Calculated properties

In3Ga12Al (P4/mmm) by DFT-r2SCAN => states at the Fermi level per eV per atom of its element (In 5s) 0.096, states at the Fermi level per eV per atom of its element (In 5p) 0.28, states at the Fermi level per eV per atom of its element (Ga 4s) 0.11, states at the Fermi level per eV per atom of its element (Ga 4p) 0.28, states at the Fermi level per eV per atom of its element (Al 3p) 0.17
(VO)3(AsO4)2·2H2O (P-1) by DFT-HSE06 => calculated band gap 2.79 eV
LaCuIn6 (P4/mmm) by DFT-r2SCAN => colour CIELAB (L*) 84, colour CIELAB (a*) 1, colour CIELAB (b*) -3, colour CIELAB (C*) 3
KBi3O4Cl2 (Amm2) by DFT-r2SCAN => nearest neighbours (Bi–O) 2.20 Å, nearest neighbours (K–O) 2.68 Å, nearest neighbours (K–Cl) 3.18 Å
SrIn2CrF8 (P-1) by r²SCAN+U => elastic constant (C11) 35.7 GPa, elastic constant (C12) 22.4 GPa, elastic constant (C13) 34.0 GPa, elastic constant (C22) 67.4 GPa, elastic constant (C23) 46.4 GPa, elastic constant (C33) 143 GPa
C8H12Cl2N4Zn (P-1) by r²SCAN+rVV10 => hole mass (at 5° from [10−1]) 4.3 m_e, hole mass (at 11° from b) 5.9 m_e, hole mass (at 20° from [101]) 30 m_e
Rb3Pa3UN8 (R-3m) by DFT-HSE06 => calculated band gap 3.07 eV
Ni5InAl4 (P4/mmm) by DFT-r2SCAN => states at the Fermi level per eV per atom of its element (Ni 3d) 0.50, states at the Fermi level per eV per atom of its element (In 5s) 0.053, states at the Fermi level per eV per atom of its element (In 5p) 0.25, states at the Fermi level per eV per atom of its element (Al 3p) 0.25
Rb2NaPu3O12 (R-3m) by DFT-r2SCAN => magnetisation 0.037 T
TiNb2Ge6 (C222) by DFT-r2SCAN => colour CIELAB (L*) 80, colour CIELAB (a*) 0.00, colour CIELAB (b*) 1, colour CIELAB (C*) 1
Ag4GeP10 (R3m) by DFT-r2SCAN => field gradient Vzz (Ge) -6.07 ×10²¹ V/m², field gradient's asymmetry (Ge) 0.00, quadrupole coupling size (Ge) 28.8 MHz, highest NQR line (Ge) 4.79 MHz
LuRhF7 (P21) by DFT-r2SCAN => mean Bader basin volume (Lu) 11.2 Å³, mean Bader basin volume (Rh) 10.5 Å³, mean Bader basin volume (F) 13.9 Å³
Sr2Ga7Ge (P-4m2) by DFT-r2SCAN => absorption of a small sphere in water (400 to 700 nm) 11 μm²/μm³, absorption of a small sphere in water (700 to 1350 nm) 3.8 μm²/μm³
KLiBaF4 (Cmcm) by DFT-r2SCAN => hole mass (along c) 2.0 m_e, hole mass (along a) 3.9 m_e
LaNiSn (P-62m) by DFT-r2SCAN => reflectance (450 nm) 54 %, reflectance (550 nm) 51 %, reflectance (633 nm) 51 %, reflectance (650 nm) 52 %
Ti2Ni2Pd2InAl (P-4m2) by DFT-r2SCAN => mean interband ε2 from 800 to 2500 nm 30
CsTi(C2O4)2·5H2O (P21/m) by DFT-HSE06 => sizes of the largest moments within atomic spheres (Ti) 0.73 μB
Sr2Pt3O8 (C2/m) by DFT-r2SCAN => calculated band gap 1.45 eV
Sc2ZnIn3 (Fmmm) by DFT-r2SCAN => nearest neighbours (Zn–In) 2.62 Å, nearest neighbours (Sc–In) 3.14 Å
Cd2SnSiAs4 (I-42m) by r²SCAN+rVV10 => field gradient Vzz (Cd) -4.89 ×10²¹ V/m², field gradient's asymmetry (Cd) 0.00, field gradient Vzz (Sn) 4.23 ×10²¹ V/m², field gradient's asymmetry (Sn) 0.00, field gradient Vzz (Si) -0.14 ×10²¹ V/m², field gradient's asymmetry (Si) 0.00
Li2MgHg4Cd (R-3m) by DFT-r2SCAN => width of hyperbolic range 0.00 eV, mean interband ε2 from 800 to 2500 nm 44
Sc2Cu2In (P4/mbm) by DFT-r2SCAN => shear modulus 49.6 GPa, Young's modulus 126 GPa, Poisson ratio 0.27, density 6.16 g/cm³, hydrostatic bulk modulus 93.1 GPa, universal anisotropy index 0.34
RbY(SeO4)2 (P-3m1) by DFT-r2SCAN => electrons per atom (filled shells, Rb 4p) 6.0, band centre from the valence band top (filled shells, Rb 4p) -7.75 eV, electrons per atom (filled shells, Y 4d) 1.2, band centre from the valence band top (filled shells, Y 4d) -3.25 eV, electrons per atom (filled shells, Se 4p) 1.4, band centre from the valence band top (filled shells, Se 4p) -5.13 eV
BaLaMn2Se5 (P4/mmm) by r²SCAN+rVV10 => field gradient Vzz (Ba) 5.25 ×10²¹ V/m², field gradient's asymmetry (Ba) 0.00, quadrupole coupling size (Ba) 30.0 MHz, highest NQR line (Ba) 15.0 MHz, field gradient Vzz (La) -2.30 ×10²¹ V/m², field gradient's asymmetry (La) 0.00
Y3Ni2Al6 (Im-3m) by DFT-r2SCAN => mean Bader charge (Y) 1.41 e, mean Bader charge (Ni) -2.49 e, mean Bader charge (Al) 0.18 e
ZrNb2As (Cmcm) by DFT-r2SCAN => colour CIELAB (L*) 77, colour CIELAB (a*) -1, colour CIELAB (b*) 2, colour CIELAB (C*) 3
SrIn2Ge2 (P-3m1) by DFT-r2SCAN => quadrupole coupling size (In) 76.1 MHz, highest NQR line (In) 12.7 MHz, field gradient Vzz (Ge) -1.00 ×10²¹ V/m², field gradient's asymmetry (Ge) 0.00, quadrupole coupling size (Ge) 4.75 MHz, highest NQR line (Ge) 0.792 MHz
C18H12N2NiS2 (P21/c) by r²SCAN+rVV10 => other spins edge below the valence band top 0.56 eV, other spins edge above the conduction band bottom 0.28 eV
Ni2GaAl2 (P-3m1) by DFT-r2SCAN => states at the Fermi level per eV per atom of its element (Ni 3d) 0.28, states at the Fermi level per eV per atom of its element (Ga 4s) 0.030, states at the Fermi level per eV per atom of its element (Ga 4p) 0.19, states at the Fermi level per eV per atom of its element (Al 3p) 0.17
YMnInSe3 (Cmcm) by DFT-r2SCAN => Neel temperature 101 K, mean field temperature 240 K, Curie Weiss temperature -326 K, magnon bandwidth 30 meV, fastest magnon speed 18 km/s
Ba8RhAu2Zn (P2/m) by DFT-r2SCAN => nearest neighbours (Ba–Rh) 3.06 Å, nearest neighbours (Ba–Au) 3.28 Å, nearest neighbours (Ba–Zn) 3.34 Å
FeCoRuGe (F-43m) by DFT-r2SCAN => magnetisation 1.16 T, spin polarisation at Fermi level 100 % [experimental value: saturation moment per atom = 1.25 μB (5 K, isothermal magnetisation)]